According to DFT-r2SCAN, C6H2N6O2 in P21/c has a band gap E_g neglecting spin-orbit coupling (r2SCAN) of 2.81 eV.
According to DFT-r2SCAN, triclinic C16H12F3NO4 in P-1 has a band gap E_g neglecting spin-orbit coupling (r2SCAN) of 2.11 eV.
At the DFT-r2SCAN level, triclinic AuIn3O6 in P-1 shows a band gap E_g neglecting spin-orbit coupling (r2SCAN) of 1.66 eV.
At the DFT-r2SCAN level, monoclinic Rb3LiTh2S6 in C2/m shows a band gap E_g neglecting spin-orbit coupling (r2SCAN) of 3.27 eV.
At the DFT-r2SCAN level, Ba4TiSb4 in P42/nmc shows a band gap E_g neglecting spin-orbit coupling (r2SCAN) of 0.85 eV.
According to DFT-r2SCAN, triclinic C24H46Cl2P2Pt in P-1 has a band gap E_g neglecting spin-orbit coupling (r2SCAN) of 3.39 eV.
According to DFT-r2SCAN, tetragonal CaBi2S2F4 in I4/mmm has a band gap E_g neglecting spin-orbit coupling (r2SCAN) of 2.37 eV.
According to DFT-r2SCAN, NaScCl4 in C2/c has a band gap E_g neglecting spin-orbit coupling (r2SCAN) of 3.95 eV.
At the DFT-r2SCAN level, rhombohedral SiP in R-3m shows a band gap E_g neglecting spin-orbit coupling (r2SCAN) of 0.72 eV. As measured, SiP (Cmc21) has a band gap of 1.71 eV.
According to DFT-r2SCAN, orthorhombic HgCdTe2 in Pmn2_1 has a band gap E_g neglecting spin-orbit coupling (r2SCAN) of 0.34 eV.
At the DFT-r2SCAN level, trigonal CsCaIrCl6 in P312 shows a band gap E_g neglecting spin-orbit coupling (r2SCAN) of 2.63 eV.
At the DFT-r2SCAN level, K2TiOSe2 in C2/m shows a band gap E_g neglecting spin-orbit coupling (r2SCAN) of 2.22 eV.
At the DFT-r2SCAN level, tetragonal BaSr2Hf2O7 in I4/mmm shows a band gap E_g neglecting spin-orbit coupling (r2SCAN) of 4.18 eV.
According to DFT-r2SCAN, monoclinic Cs3PO3S in P2_1/m has a band gap E_g neglecting spin-orbit coupling (r2SCAN) of 4.45 eV.
According to DFT-r2SCAN, monoclinic AuCl3 in P2_1/c has a band gap E_g neglecting spin-orbit coupling (r2SCAN) of 1.41 eV.
At the DFT-r2SCAN level, B1 CaPo shows a band gap E_g neglecting spin-orbit coupling (r2SCAN) of 1.76 eV.